According to PBE+D3(BJ), trigonal Hf2ZrS6 (P-3m1, No. 164) (ε_[1-100] = +1.5%, uniaxial) has a mean transverse strain of -0.253 %. At the AM05 level, tetragonal Cu2InGaSe4 (I-42m, No. 121) (ε_[001] = +2.25%, uniaxial) shows a volume of 23.7 Å³/atom. According to r2SCAN, HfSn2SiO8 (Pmmm) (-2% biaxial strain in the (001) plane) has a volume of 10.8 Å³/atom. At the PBE level, Cd2SSe (Pmc21) (Pmc21 order with 25% unlike pairs) shows a volume of 27.8 Å³/atom. According to r2SCAN, B1 YSe ((001) plane strained biaxially by -2.4%) (remark: without LO-TO splitting) has a top optical phonon of 238 cm-1. At the PET-OMat-S (machine-learned potential) level, trigonal ZnSiN2 (P3m1, No. 156) ((0001) plane strained biaxially by -1.2%) (remark: without LO-TO splitting) shows a top optical phonon of 988 cm-1. According to HSE06@PBE, cubic Pb2HfSnO6 (Fm-3m, No. 225) (at a pressure of 4.5 GPa) has a computed smallest direct gap of 3.725 eV. At the LDA level, rhombohedral Zr2Ti4NbN7 (R-3m, No. 166) shows a density of states within about 0.4 eV of the Fermi level of 0.381 states/eV per atom. According to MS2, rhombohedral WV6N7 (R-3, No. 148) (remark: doubtful: it includes the strain energy of another functional's geometry) has an energy of formation of -0.93 eV/atom. At the LDA level, monoclinic Ag3AlGa2S3Se3 (Cm, No. 8) shows a density of states within about 0.4 eV of the Fermi level of 0.457 states/eV per atom. At the PBEsol level, orthorhombic NaLaTi2O6 (Amm2, No. 38) ((010) plane strained biaxially by +1.2%) shows a volume of 11.7 Å³/atom. In experiments on CoFe (Pm-3m) at ambient pressure, the volume is 11.66 Å³/atom (diffraction). At the PBEsol level, alpha′-CoFe (at a pressure of 1.5 GPa) shows a volume of 11.0 Å³/atom. At the PBE level, Ca2TiCrO6 (P4/mmm) shows a lattice constant a of 3.829 Å, a lattice constant c of 7.690 Å, a density of 4.065 g/cm³, a mean distance to the nearest neighbour of 2.064 Å, a shortest distance from Cr to its first shell of neighbours of 1.894 Å and a longest distance from Cr to its first shell of neighbours of 1.915 Å. According to r2SCAN, cubic InAlO3 (Pm-3m, No. 221) (at a pressure of 6 GPa) has a density of states within about 0.2 eV of the Fermi level of 0.148 states/eV per atom. At the r2SCAN level, trigonal PbTaAsO6 (P312, No. 149) shows a hole mass (harmonic mean over directions) of 0.623 m_e, a shear modulus (Hill average) of 49.59 GPa, a Young's modulus (Hill average) of 130.6 GPa, an elastic constant C11 of 260.7 GPa and an elastic constant C12 of 138.3 GPa. Measurements on HfSiO4 (amorphous) find a band gap of 6.0 eV. At the HSE06 level, tetragonal HfSiO4 (I4_1/amd, No. 141) shows a computed band gap of 7.28 eV.